DFT results

r²SCAN predicts that ScNiAs [Pnma, orthorhombic] has an average volume per atom of 15.1 Å3/atom.

r²SCAN gives AgAl3P2S2 [Pmc21, orthorhombic] an average volume per atom of 20.9 Å3/atom.

r2SCAN+U gives rhombohedral BaCeO3 [R-3c] an average volume per atom of 17.2 Å3/atom. In the lab, it shows a volume of 17.32 Å³/atom (diffraction).

revTPSS gives Ta3Re2 [I4/mmm, tetragonal] an average volume per atom of 16.2 Å3/atom.

r2SCAN+rVV10 gives Ga10Se13 [R3, rhombohedral] an average volume per atom of 27.2 Å3/atom.

r²SCAN predicts that PrTaO4 [P21/c, monoclinic] has an average volume per atom of 13.4 Å3/atom.

r2SCANh gives Ag15Al8RhB8Se32 [P-4, tetragonal] an average volume per atom of 21.6 Å3/atom.

GGA-PBEsol gives Sc6Hf21C25 [R-3m, rhombohedral] an average volume per atom of 12.8 Å3/atom.

r2SCAN+rVV10 gives BaCuP [P213, cubic] an average volume per atom of 22.7 Å3/atom.

r²SCAN predicts that Sc3SiB5 [Cmcm, orthorhombic] has an average volume per atom of 11.0 Å3/atom.

r2SCAN+D4 gives HfH2TeO6 [Cm, monoclinic] an average volume per atom of 11.4 Å3/atom.

r²SCAN gives CsMgP [P4/nmm, tetragonal] an average volume per atom of 29.2 Å3/atom.

HSEsol predicts that InAs has an average volume per atom of 27.6 Å3/atom. In the lab, InAs (F-43m) shows a volume of 27.79 Å³/atom (diffraction).

r2SCAN+rVV10 gives BaZnSe2 [Pnma, orthorhombic] an average volume per atom of 27.8 Å3/atom.

r²SCAN gives Li3Y3Te2O12 [Ia-3d, cubic] an average volume per atom of 11.6 Å3/atom.

r²SCAN predicts that KSrSc6Au8Ge8 [P31m, trigonal] has an average volume per atom of 20.4 Å3/atom.

r²SCAN predicts that NaTbS2 [Fd-3m, cubic] has an average volume per atom of 22.8 Å3/atom.

r²SCAN gives Ti4Ta2AuC4Cl3 [C2/m, monoclinic] an average volume per atom of 14.3 Å3/atom.

r²SCAN predicts that Tl31Cu(P2O7)8 [P3, trigonal] has an average volume per atom of 16.9 Å3/atom.

r²SCAN gives Pt3GaGe5 [Pmn21, orthorhombic] an average volume per atom of 17.7 Å3/atom.

r²SCAN predicts that Pd2ZnSi [P21/m, monoclinic] has an average volume per atom of 14.9 Å3/atom.

HSEsol gives Ba16CuAl6TaSb8S40 [Cm, monoclinic] an average volume per atom of 26.3 Å3/atom.

r²SCAN gives NaSiNS [Pca21, orthorhombic] an average volume per atom of 15.4 Å3/atom.

r²SCAN gives CuPt-ordered Ga2SbAs an average volume per atom of 25.8 Å3/atom.